First-principles data

Formula	Space group	Theory	Remark	Result	measured
Sr<sub>4</sub>O(SeO<sub>3</sub>)Se<sub>2</sub>	Pm	r2SCAN	-	theoretical least direct gap 2.91 eV	-
cadmium chromate	C2/m	HSE06	-	theoretical least direct gap 3.85 eV; theoretical band gap with spin-orbit coupling 3.77 eV	-
K<sub>2</sub>SrP<sub>2</sub>O<sub>6</sub>	C2/m	HSE06	-	theoretical least direct gap 6.82 eV; theoretical band gap with spin-orbit coupling 6.32 eV	-
Ba<sub>2</sub>PaPuO<sub>6</sub>	P2<sub>1</sub>/c	r2SCAN	-	theoretical least direct gap 0.92 eV; theoretical band gap with spin-orbit coupling 0.63 eV	-
Li10B14O25Cl2	F23	HSE06	-	theoretical least direct gap 8.30 eV; theoretical band gap with spin-orbit coupling 8.30 eV	-
FeGeMoO<sub>6</sub>	P4<sub>2</sub>nm	HSE06	-	theoretical least direct gap 2.22 eV	-
Pu<sub>3</sub>PN<sub>3</sub>	R-3	HSE06	-	theoretical least direct gap 0.78 eV	-
AgV2(PO4)3	R-3c	HSE06	-	theoretical least direct gap 2.45 eV	-
Ba<sub>2</sub>CdRuO<sub>6</sub>	C2/m	HSE06	-	theoretical least direct gap 1.20 eV	-
C<sub>8</sub>H<sub>9</sub>N<sub>3</sub>S	P2<sub>1</sub>	HSE06	-	theoretical least direct gap 4.47 eV; theoretical band gap with spin-orbit coupling 4.43 eV	-
ScCrO3	P213	r2SCAN+U	-	theoretical least direct gap 2.99 eV	-
ErTmAg<sub>2</sub>S<sub>4</sub>	P2/m	HSE06	4f levels left out	theoretical least direct gap 3.11 eV	-
Sr2PdMoO6	C2/m	HSE06	-	theoretical least direct gap 2.64 eV; theoretical band gap with spin-orbit coupling 2.46 eV	-
Li3TlMg4F12	Im-3	HSE06	-	theoretical least direct gap 6.95 eV; theoretical band gap with spin-orbit coupling 6.44 eV; theoretical least direct gap with spin-orbit coupling 6.53 eV	-
LuNbN<sub>2</sub>	P6<sub>3</sub>/mmc	r2SCAN	-	theoretical least direct gap 0.34 eV	-
K<sub>2</sub>UTeO<sub>7</sub>	P2<sub>1</sub>/c	HSE06	-	theoretical least direct gap 3.93 eV; theoretical band gap with spin-orbit coupling 3.69 eV; theoretical least direct gap with spin-orbit coupling 3.74 eV	-
Rb<sub>2</sub>AuBr<sub>2</sub>Cl<sub>2</sub>	P-1	HSE06	-	theoretical least direct gap 1.60 eV; theoretical band gap with spin-orbit coupling 1.55 eV	-
Fr<sub>2</sub>CuTaS<sub>4</sub>	Fddd	r2SCAN+rVV10	-	theoretical least direct gap 2.67 eV; theoretical band gap with spin-orbit coupling 2.25 eV; theoretical least direct gap with spin-orbit coupling 2.64 eV	-
C9H9BrN2O4	P-1	HSE06	-	theoretical least direct gap 3.38 eV; theoretical band gap with spin-orbit coupling 3.35 eV	-
Li<sub>5</sub>Co<sub>2</sub>MnO<sub>8</sub>	P1	r2SCAN+U	-	theoretical least direct gap 1.64 eV	-
C<sub>12</sub>H<sub>16</sub>MgO<sub>8</sub>	P2<sub>1</sub>/c	HSE06	-	theoretical least direct gap 4.66 eV; theoretical band gap with spin-orbit coupling 4.62 eV	-
La2MnInSe5	Cmc21, No. 36	HSE06	-	theoretical least direct gap 0.23 eV	-
ilmenite-type sodium bismuthate	-	HSE06	-	theoretical least direct gap 2.73 eV; theoretical band gap with spin-orbit coupling 2.67 eV; theoretical least direct gap with spin-orbit coupling 2.75 eV	band gap 2.6 eV
lanthanum(III) selenide	Pnma	HSE06	-	theoretical least direct gap 1.13 eV; theoretical band gap with spin-orbit coupling 1.07 eV	La2Se3 (I-43d): band gap 2.3 eV
TlIn<sub>2</sub>GaCl<sub>6</sub>	R3	r2SCAN+rVV10	-	theoretical least direct gap 2.69 eV; theoretical band gap with spin-orbit coupling 2.46 eV	-
Ca<sub>2</sub>CeMoO<sub>6</sub>	P2<sub>1</sub>/c	HSE06	-	theoretical least direct gap 1.49 eV	-
Cs2KSn2F7	C2/m	r2SCAN	-	theoretical least direct gap 3.86 eV; theoretical band gap with spin-orbit coupling 3.70 eV	-
Sb<sub>2</sub>F<sub>7</sub>	P2<sub>1</sub>/m	HSE06	-	theoretical least direct gap 5.40 eV; theoretical band gap with spin-orbit coupling 5.35 eV; theoretical least direct gap with spin-orbit coupling 5.39 eV	-
Rb<sub>2</sub>Zn<sub>5</sub>Sb<sub>4</sub>	Cmcm	HSE06	-	theoretical least direct gap 0.71 eV; theoretical band gap with spin-orbit coupling 0.00 eV	-
ZrVO<sub>4</sub>	C2/m	HSE06	-	theoretical least direct gap 3.13 eV	-
Mn<sub>3</sub>FeCr<sub>2</sub>(PO<sub>4</sub>)<sub>6</sub>	P1	HSE06	-	theoretical least direct gap 2.77 eV	-
Pb<sub>2</sub>TmSbO<sub>6</sub>	C2/m	HSE06	4f levels left out	theoretical least direct gap 3.54 eV	-